Simulation summary

Formula & Space group & Theory & Remark & Formation energy per atom [eV per atom] & experimental value \\
\hline
tetragonal PtSi & I4/mcm & HSE06 & doubtful: it includes the strain energy of another functional's geometry & -0.7 & PtSi (Pnma): formation enthalpy = -120 kJ/mol (298.15 K) \\
tetragonal Ba$_2$AuO$_4$ & I4/mmm & MACE-MPA-0 (machine-learned potential) & - & -1.7 & - \\
cubic YAuAgIn & F$\bar{4}$3m & PET-OMAD-S (machine-learned potential) & - & -0.6 & - \\
Mn2ReCdGe2 & Cccm & optB86b-vdW & doubtful: it includes the strain energy of another functional's geometry & 0.2 & - \\
tetragonal HfCu$_2$Si$_2$ & I4/mmm & r2SCAN & - & -0.4 & - \\
In5Ga3Se5S3 & Cm & rev-vdW-DF2 & - & -0.5 & - \\
tetragonal WMo$_2$O$_6$ & P4$_2$/mnm & r²SCAN+rVV10 & - & -2.1 & - \\
orthorhombic SrS$_2$O & Aea2 & HSE06 & doubtful: it includes the strain energy of another functional's geometry & -1.1 & - \\